First-principles data

MnTeO₅ (#2)
functional: r2SCAN+U
maximum local moment m_max: 2.49 μB
magnetization: 0.00 T
min(E_non-FM) − EFM: -1 meV per magnetic atom

Cr₅Ba₆SiO₁₆ (#155)
functional: r2SCAN+U
maximum local moment m_max: 2.39 μB
magnetization: 0.00 T
min(E_non-FM) − EFM: -84 meV per magnetic atom

iron thorium sulfide (FeTh₂S₅) (#15)
functional: r2SCAN+rVV10
maximum local moment m_max: 3.38 μB
magnetization: 0.00 T
min(E_non-FM) − EFM: -64 meV per magnetic atom

potassium iron arsenide (KFeAs₂) (#11)
functional: DFT (r2SCAN)
maximum local moment m_max: 2.95 μB
magnetization: 0.00 T
magnitude of the spin polarization at the Fermi level: 0.0 %
min(E_non-FM) − EFM: -242 meV per magnetic atom

manganese tin sulfide (MnSnS₃) (#161)
functional: DFT (r2SCAN)
maximum local moment m_max: 4.23 μB
magnetization: 0.00 T
min(E_non-FM) − EFM: -79.5 meV per magnetic atom

Sr2CoFeO6 (I4/mmm)
functional: DFT (r2SCAN)
maximum local moment m_max: 2.84 μB
magnetization: 0.67 T
magnitude of the spin polarization at the Fermi level: 49 %
min(E_non-FM) − EFM: 21 meV per magnetic atom
measured: SrFe0.5Co0.5O3 (alloy, Pm-3m): saturation moment per atom 0.604 μB

zinc manganese oxide (ZnMn₆O₇) (#148)
functional: r2SCAN+U
maximum local moment m_max: 4.24 μB
magnetization: 0.00 T
min(E_non-FM) − EFM: -64.4 meV per magnetic atom

calcium manganite (#74)
functional: r2SCAN+U
maximum local moment m_max: 2.52 μB
magnetization: 0.00 T
min(E_non-FM) − EFM: -30.3 meV per magnetic atom
measured: CaMnO3 (orthorhombic perovskite, Pnma): ordered moment 2.75 μB (for Mn)

Pd-Au compound Pd₃Au₂ (#12)
functional: r2SCAN+rVV10
remark: the magnetic order is undecided
maximum local moment m_max: 0.11 μB
magnetization: 0.05 T
magnitude of the spin polarization at the Fermi level: 33 %
min(E_non-FM) − EFM: 1 meV per magnetic atom

nickel iron oxide (Ni₂Fe₂O₅) (#12)
functional: r2SCAN+U
maximum local moment m_max: 3.92 μB
magnetization: 0.00 T
min(E_non-FM) − EFM: -164 meV per magnetic atom

barium nickel niobium oxide (Ba₂NiNbO₆) (#166)
functional: PBE+U
remark: the magnetic order is undecided
maximum local moment m_max: 1.74 μB
magnetization: 0.00 T
min(E_non-FM) − EFM: 0.0 meV per magnetic atom

Mo-Mn-Ru-Sn compound Mo₂MnRu₄Sn (#123)
functional: DFT (r2SCAN)
maximum local moment m_max: 3.93 μB
magnetization: 0.50 T
magnitude of the spin polarization at the Fermi level: 13 %
min(E_non-FM) − EFM: 29.3 meV per magnetic atom

TlCrCl3 (P21/c)
functional: r2SCAN+U+rVV10
maximum local moment m_max: 3.42 μB
magnetization: 0.00 T
min(E_non-FM) − EFM: -4 meV per magnetic atom

Sr2ScOsO6 (P21/m)
functional: DFT (r2SCAN)
maximum local moment m_max: 1.24 μB
magnetization: 0.00 T
min(E_non-FM) − EFM: -121.8 meV per magnetic atom
measured: Sr2ScOsO6 (P21/c): ordered moment 1.6 μB (powder, for Os, neutron diffraction)

sodium iron sulfide (NaFe₄S₄) (#65)
functional: r2SCAN+rVV10
maximum local moment m_max: 3.06 μB
magnetization: 0.00 T
min(E_non-FM) − EFM: -160 meV per magnetic atom

Mn4Br7Cl3 (Cm)
functional: r2SCAN+rVV10
maximum local moment m_max: 4.35 μB
magnetization: 0.58 T
magnitude of the spin polarization at the Fermi level: 100 %
min(E_non-FM) − EFM: 4 meV per magnetic atom

sodium iron sulfide (NaFeS₂) (#92)
functional: DFT (r2SCAN)
maximum local moment m_max: 3.41 μB
magnetization: 0.00 T
min(E_non-FM) − EFM: -493 meV per magnetic atom

Ni₂Gd₇B₄C₇ (#139)
functional: DFT (r2SCAN)
maximum local moment m_max: 6.97 μB
magnetization: 2.04 T
magnitude of the spin polarization at the Fermi level: 48 %
min(E_non-FM) − EFM: 2 meV per magnetic atom

Fe-Pd-Pt compound Fe₂PdPt (#123)
functional: DFT (r2SCAN)
maximum local moment m_max: 3.28 μB
magnetization: 1.50 T
magnitude of the spin polarization at the Fermi level: 63 %
min(E_non-FM) − EFM: 59 meV per magnetic atom

europium yttrium beryllium silicide (Eu₂YBe₂Si₄) (#164)
functional: DFT (r2SCAN)
maximum local moment m_max: 6.73 μB
magnetization: 0.97 T
magnitude of the spin polarization at the Fermi level: 43 %
min(E_non-FM) − EFM: 9 meV per magnetic atom

radium iron oxide (RaFeO₃) (#15)
functional: r2SCAN+U
maximum local moment m_max: 3.22 μB
magnetization: 0.00 T
min(E_non-FM) − EFM: -93.2 meV per magnetic atom

lead chromium osmium oxide (Pb₂CrOsO₆) (#148)
functional: r2SCAN+rVV10
maximum local moment m_max: 2.25 μB
magnetization: 0.00 T
min(E_non-FM) − EFM: -228.9 meV per magnetic atom

cesium calcium cerium fluoride (CsCaCeF₆) (#216)
functional: r2SCAN+U
remark: the magnetic order is undecided
maximum local moment m_max: 0.94 μB
magnetization: 0.06 T
min(E_non-FM) − EFM: 0.0 meV per magnetic atom

cadmium manganese iodide (CdMnI₄) (#12)
functional: r2SCAN+U+rVV10
maximum local moment m_max: 4.64 μB
magnetization: 0.00 T
min(E_non-FM) − EFM: -1 meV per magnetic atom